Computed values

- fluorite-type PtAl2 (Fm-3m): PET-OMAD-S (machine-learned potential) softest optical mode frequency at q = 0 (negative if unstable) 239.7 1/cm
- Sn2CGe (I-42d, tetragonal): PET-OMAD-S (machine-learned potential) (remark: without LO-TO splitting) ω_max(Γ) 552 1/cm
- Ga2B6N5P3 (P3m1): r2SCAN meta-GGA electron effective mass 0.38 m0
- CsNbO3 (cesium niobium oxide) (P4mm, tetragonal): DFT (PBEsol) mean atomic volume 17.6 Å3/atom [lab value: CsNbO3 (P21/c): volume 18.67 Å³/atom (diffraction)]